Calculations on TiN (+1.8% [110]/[001] shear strain) with DFT-PBE (remark: without LO-TO splitting) yield a highest zone-center phonon frequency of 508 cm⁻¹. With LAK, we obtain for In3GaTeSe3 (Cm, No. 8) a hole mass (harmonic mean over directions) of 0.243 m_e. With DFT-PBEsol, we obtain for In2AlN3 (P-3m1, No. 164) (under uniaxial strain of +1.2% in the [11-20] direction) a lattice constant a of 3.146 Å, a lattice constant c of 15.57 Å, a density of 7.373 g/cm³, a mean distance to the nearest neighbour of 2.201 Å, a shortest distance from N to its first shell of neighbours of 2.099 Å and a longest distance from N to its first shell of neighbours of 2.321 Å. With DFT-PBE, we obtain for NiZrF6 (Fm-3m, No. 225) a net magnetic moment of 0.25 μB per atom. In the lab, InSb (ZnS type, F-43m) shows a band gap of 0.17 eV (298 K). With DFT-r2SCAN, we obtain for wurtzite InSb (hexagonal wurtzite as starting point) (remark: doubtful: the gap is so narrow that the bands may be crossed or inverted) a calculated smallest direct gap of 0.045 eV. Calculations on LiGaO2 (P41212, No. 92) (using the LiAlO2 cell parameters) with optB88-vdW yield a hole mass (harmonic mean over directions) of 1.585 m_e. With DFT-PBEsol, we obtain for Pt3NiSi4 (Cmc21, No. 36) ((001) in-plane biaxial strain of -1%) a lattice constant a of 6.982 Å, a lattice constant b of 11.63 Å, a lattice constant c of 5.529 Å, a density of 11.19 g/cm³, a mean distance to the nearest neighbour of 2.357 Å and a shortest distance from Ni to its first shell of neighbours of 2.331 Å. Calculations on TiWN2 (P-6m2, No. 187) with DFT-PBEsol yield a mean Fermi velocity of 2.473 10⁵ m/s. Calculations on Ni3Au2Ag3Sn4 (P2/m, No. 10) with SevenNet-0 (machine-learned potential) (remark: without LO-TO splitting) yield a highest zone-center phonon frequency of 185 cm⁻¹. With DFT-PBEsol, we obtain for B-Ta2O5 (C2/c, No. 15) a hole mass (harmonic mean over directions) of 3.811 m_e. With PET-OMat-S (machine-learned potential), we obtain for a two-dimensional (2D) nanosheet of ordered Zr0.5Ti0.5Se2 (both in-plane lattice constants changed by +1.6%) a lowest optical phonon at the zone centre (negative if imaginary) of -99.71 cm⁻¹. With PBE+D3(BJ), we obtain for HfReS2Se2 (P-6m2, No. 187) a volume of 20.6 Å³ per atom. With DFT-PBEsol, we obtain for PdCoGeSi (Pmn21, No. 31) a density of states within about 0.2 eV of the Fermi level of 0.374 states/eV per atom. Measurements on NbNO (P21/c) find a = 4.97, b = 5.033, c = 5.193 Å (298 K, X-ray diffraction, on the paper's own axes). Calculations on β-NbNO with DFT-PBE yield a lattice constant a of 4.996 Å, a lattice constant b of 5.047 Å, a lattice constant c of 5.212 Å, a density of 6.305 g/cm³, a mean distance to the nearest neighbour of 2.009 Å and a β of the conventional cell of 99.82 °. Calculations on Pd2NiPtGe4 (Pm, No. 6) ((100) in-plane biaxial strain of -1.5%) with DFT-PBEsol yield a volume of 15.1 Å³ per atom. With DFT-PBE, we obtain for ScAlN2 (I41/amd) a volume of 10.1 Å³ per atom. Calculations on SnSi2Ge3 (Imm2) (+2.4% biaxial strain in the (001) plane) with MACE-MPA-0 (machine-learned potential) yield a lowest optical phonon at the zone centre (negative if imaginary) of 74.06 cm⁻¹. Calculations on WNbS4 (P-6m2, No. 187) ((0001) in-plane biaxial strain of +1%) with PBE+D3(BJ) yield a strain normal to the (0001) plane of -0.202 %. With PET-OMat-S (machine-learned potential), we obtain for ZnSiN2 (P3m1, No. 156) a shear modulus (Hill average) of 89.94 GPa, a Young's modulus (Hill average) of 227.6 GPa, an elastic constant C11 of 291.2 GPa, an elastic constant C12 of 109.7 GPa, an elastic constant C13 of 75.29 GPa and an elastic constant C33 of 352.2 GPa. With DFT-PBEsol, we obtain for orthorhombic tridymite (SiO2) (C2221, No. 20) (under uniaxial strain of +1.5% in the [010] direction) (remark: doubtful) a hole mass (harmonic mean over directions) of 2.598 m_e. Calculations on ordered W0.5Mo0.5Te2 (P-6m2, No. 187) with r2SCAN+rVV10 (remark: doubtful: it includes the strain energy of another functional's geometry) yield a formation energy of -0.18 eV per atom. Calculations on TiRhAl (P3m1, No. 156) with DFT-PBE yield a volume of 15.4 Å³ per atom. With WC, we obtain for MnFePdPt (Pmm2) (remark: not the ground state) a calculated band gap of 0.00 eV. With DFT-PBE, we obtain for RuMn3O8 (Pm) (-0.8% uniaxial strain along [100]) (remark: not the ground state; doubtful) a net magnetic moment of 0.58 μB per atom.